DFT results

TeO3 (Fd-3m, no. 227) | DD-r2SCANH with spin-orbit coupling | computed band gap: 3.69 eV; vs measured: TeO3 (R-3c): optical gap 3.1 eV (at an unstated temperature, by diffuse reflectance)
Hf3TaSb4 (R3, no. 146), (11-20) surface plane | r2SCAN | surface energy: 1.17 J/m²
Ti2RhCu2Ge2Si2 (P212121, no. 19) | r2SCAN | density: 6.80 g/cm³ | energy above competing phases: 166 meV/atom | cohesive energy: 4.78 eV/atom | states at Fermi level: 0.36 per eV per atom
HfP2S6 (Fdd2, no. 43) | r2SCAN | density: 2.88 g/cm³ | energy above competing phases: -35 meV/atom | cohesive energy: 4.23 eV/atom
Cs4RbAu4 (I4/m) | r2SCAN | volume: 52.1 Å³ per atom
4H-BaMnO3 (P63/mmc), (10-12) surface | r2SCAN+U | surface energy: 1.16 J/m²
Ca2Mg4NiS7 (R-3m, no. 166) | r2SCAN | magnetic moment: 0.00 μB per atom
Fe2TcO5 (P-3c1, no. 165), couplings: orders-hse06, transition: Néel, kelvin: 300 | UppASD on a fit to orders in HSE06 | frequency of the highest magnons at 300 K: 68.4 THz | width of the highest magnons' line at 300 K: 6.1 THz | Néel temperature that the spin dynamics takes: 908 K
Sc2Re (R-3m, no. 166) | r2SCAN (remark: the magnetic order is undecided) | magnetic moment: 0.00 μB per atom
CaB2SeO6 (P32, no. 145), treated as non-magnetic | r2SCAN | density: 3.30 g/cm³ | cohesive energy: 5.71 eV/atom
Cr3Pt4Ga (P4/mmm, no. 123) | r2SCAN | formation energy: -0.53 eV per atom
Cd2TeSe (P-4m2, no. 115) | r2SCAN+rVV10 | shear modulus: 14 GPa | Young's modulus: 38 GPa
Ba2Cl3F13 (P1, no. 1) | r2SCAN | formation energy: -1.82 eV per atom
Fe2Be13B (R-3m, no. 166) | r2SCAN | bulk modulus: 149 GPa
Co21Sn2B6 (Fm-3m) | r2SCAN | largest atomic moment: 2.13 μB | magnetisation: 1.08 T | size of the spin polarisation at Fermi level: 51 % | lead of parallel spins over the best other order: 25 meV per magnetic atom; vs measured: saturation moment per atom 0.514 μB (tau (Cr23C6 type), per Co atom, extrapolated to 0 K and infinite field)
AgCuInGaS4 (I-4, no. 82) | r2SCAN | volume: 21.4 Å³ per atom
Sc3Se5 (C2/m, no. 12) | r2SCAN+rVV10 | volume: 24.1 Å³ per atom
NbSe (Pmc21, no. 26) | r2SCAN+rVV10 | density: 7.25 g/cm³ | energy above competing phases: 33 meV/atom | cohesive energy: 5.62 eV/atom | states at Fermi level: 0.63 per eV per atom
Fe2RuO6 (P42/mnm) | r2SCAN+U | volume: 10.4 Å³ per atom
Li14MgF16 (I4/mmm, no. 139), element: Li, temperature: 800, vacancies: 0 | PET-MAD, by classical dynamics | log10 of Li's tracer diffusion coefficient (or its upper limit) at 800 K in the perfect crystal, in dynamics under a universal potential: -5.92 cm²/s | log10 of Li's ionic conductivity (or its upper limit) at 800 K in the perfect crystal, in dynamics under a universal potential: -0.67 S/cm | activation energy of Li's diffusion in the perfect crystal, in dynamics under a universal potential: 0.50 eV
MgZn4Te5 (R3m) | HSE06+D3 | computed least direct gap: 2.45 eV | energy above competing phases: 28 meV/atom
CsFeO2 (Pnma, no. 62) | r2SCAN+U | magnetic moment: 0.00 μB per atom
Ga3AlO6 (P63/mcm, no. 193) | r2SCAN | volume: 10.3 Å³ per atom
TiMoSi2 (Pbam, no. 55) | r2SCAN | magnetic moment: 0.00 μB per atom
ScZrS2 (P63/mmc), (10-10) surface | r2SCAN+rVV10 | work function: 4.11 eV
NaCdBi (F-43m, no. 216) | r2SCAN+rVV10 | formation energy: -0.29 eV per atom
Ta3Mn3C (P4/mmm, no. 123) | r2SCAN | magnetic moment: 0.45 μB per atom
Bi2CoGaO6 (P21/c), no spin | r2SCAN+U+rVV10 | formation energy: -1.48 eV per atom
Au2MoO6 (P42/mnm, no. 136) | HSE06 | computed band gap: 1.34 eV
IrZn4C3 (P-1, no. 2) | r2SCAN | magnetic moment: 0.00 μB per atom
AgVO2(NO3) (P21/m, no. 11) | r2SCAN+U+rVV10 | computed band gap: 1.58 eV
RaMn2N2 (Pnma, no. 62) | r2SCAN | volume: 15.6 Å³ per atom